Simulation summary

PBEsol run on orthorhombic CGeSi4 (Imm2) finished: volume per atom = 16.7 Å3/atom
PBE run on monoclinic PtSnS2Se2 (C2/m), two-dimensional (2D) nanosheet, 1-layer finished: E_vac − E_VBM = 5.44 eV
PBEsol run on monoclinic SiGe2N4 (P21/m), neutral vacant N site (Va_N) (site 2 of 4), 28-atom cell, μ_i = μ_i(pure element) (remark: doubtful) finished: E_form = 4.20 eV
MACE-MPA-0 (machine-learned potential) run on MnAu2 (I4/mmm), neutral Au vacancy, 27-atom cell, Mn-rich finished: E_form = 0.84 eV
PBE run on hexagonal Nb2TaN3 (P-6m2), neutral interstitial N (N_i), 24-atom host supercell (remark: doubtful) finished: mean density of states in a window of roughly ±0.4 eV centred on E_F = 0.209 states/eV per atom
PBE0@PBE run on monoclinic GeSiN2O (100) (P21), film 19.3 angstroms in thickness finished: calculated bandgap = 5.17 eV
PBEsol run on cubic hafnium oxysulfide (P213), neutral vacant O site (Va_O), 24-atom host supercell finished: mean radial shift ⟨Δr⟩ of the defect's first neighbours (negative if inward) = 0.011 angstrom, maximum atomic displacement in the host lattice = 0.074 angstrom
PBEsol run on orthorhombic tridymite (SiO2) (C2221), (110) surface, 4.4 Å film finished: average nearest-neighbor distance = 1.633 angstrom, distance between the top and bottom atomic planes of the slab = 2.270 angstrom, minimum interatomic distance = 1.613 angstrom
Stillinger-Weber (force field) run on orthorhombic Cd3TeSe2 (Cmc21) finished: volume per atom = 29.7 Å3/atom
PBEsol run on tetragonal Fe2CaPAs (I4mm) (remark: doubtful: it includes the strain energy of another functional's geometry) finished: enthalpy of formation = -0.76 eV per atom
PBE run on PbMgSe2 (R-3m) (remark: doubtful) finished: average high-frequency dielectric constant = 10.78, long-wavelength refractive index n_∞ averaged over polarisation directions = 3.284
SCAN run on CuPt-ordered Ga2PAs (11-20), film 3.9 angstroms in thickness finished: E_vac − E_VBM = 5.63 eV
PBEsol run on orthorhombic KO4Cl (001), film 7.3 angstroms in thickness finished: electron affinity (EA) = 1.76 eV
PBEsol run on β-tritin tetranitride (0001), film 8.6 angstroms in thickness finished: E_vac − E_VBM = 5.80 eV; vs experiment: Sn3N4 (Fd-3m): ionisation energy 5.9 eV (film)
PBEsol run on MnFeCoNi (Pmm2) finished: enthalpy of formation = 0.02 eV per atom
LDA run on InGaAl2N4 (P-42m), neutral In vacancy, 32-atom cell finished: net magnetic moment of the simulation cell (spin only) = 3 μ_B, highest spin moment of any atom = 0.685 μ_B
LDA run on AlBNP (Cm), (010) surface, 6.1 Å film finished: E_vac − E_VBM = 5.07 eV
PBEsol run on α-Al2O3 (R-3c), neutral Al vacancy, 40-atom cell, Al-rich (remark: doubtful: it includes the strain energy of another functional's geometry) finished: E_form = 12.10 eV
PBEsol run on trigonal NbTaN (P31m), neutral vacant N site (Va_N) (site 2 of 2), 27-atom host supercell finished: mean density of states in a window of roughly ±0.4 eV centred on E_F = 0.464 states/eV per atom
PBE run on monoclinic GaCo2As (001) (P21), film 9.4 angstroms in thickness finished: surface energy per unit area = 1.09 J m⁻²
HSE06 run on tetragonal SnZrBa2O6 (P4/mmm), N-for-O substitution (N_O) (next to 2 Sn), 8.33% N-doped (remark: doubtful: the cells may be in different spin or electronic states, so their differences needn't come from the stated change) finished: calculated largest energy gap near the Fermi level = 2.114 eV, calculated HOMO-LUMO gap = 1.757 eV; vs experiment: undoped BaZr0.5Sn0.5O3 (alloy, Pm-3m): band gap 4.2 eV (UV-vis diffuse reflectance at room temperature)
revPBE run on monoclinic TiZrH2 (Pm) (remark: doubtful: it includes the strain energy of another functional's geometry) finished: enthalpy of formation = -0.30 eV per atom
optB88-vdW run on Hf4CN3 (R-3m) finished: mean density of states in a window of roughly ±0.4 eV centred on E_F = 0.239 states/eV per atom
SevenNet-0 (machine-learned potential) run on rhombohedral ZnGePAs (R3m) (remark: without LO-TO splitting) finished: highest-frequency Γ mode without LO–TO splitting = 302 cm^-1
PBE+D3(BJ) run on BiSb3Se4Te2 (Pm), sheet, 2 layers finished: E_vac − E_VBM = 5.15 eV
PBEsol run on Sc (Fm-3m), Ta substituting for Sc, 1 in 27 finished: ΔE_sub = 0.45 eV
PBEsol run on orthorhombic SnHfGeSiO8 (Pmmm) finished: reciprocal of the direction-averaged inverse hole effective mass = 1.855 m0
PBE+D3(BJ) run on MgCdCl4 (C2/m) finished: reciprocal of the direction-averaged inverse hole effective mass = 1.459 m0, Hill shear modulus = 11.53 GPa, E_VRH = 29.55 GPa, VRH Poisson's ratio = 0.282
PBEsol run on tetragonal Al4Ag3 (I4/mmm) (remark: doubtful) finished: mean density of states in a window of roughly ±0.4 eV centred on E_F = 0.303 states/eV per atom
PBEsol+D3(BJ) run on rhombohedral zinc silicon nitride (11-20) (R3m), film 6.2 angstroms in thickness (remark: doubtful: it includes the strain energy of another functional's geometry) finished: surface energy per unit area = 1.86 J m⁻²
PBEsol run on orthorhombic GeSi3O8 (Cmmm), neutral vacant Si site (Va_Si) (site 1 of 2), 24-atom host supercell (remark: doubtful: the moment doesn't fit the electron count, so bands are partly filled on this k-mesh) finished: calculated largest energy gap near the Fermi level = 3.701 eV, calculated HOMO-LUMO gap = 0.000 eV
MACE-MPA-0 (machine-learned potential) run on TiBiAl2O6 (R3) finished: bulk modulus B_0 = 148 GPa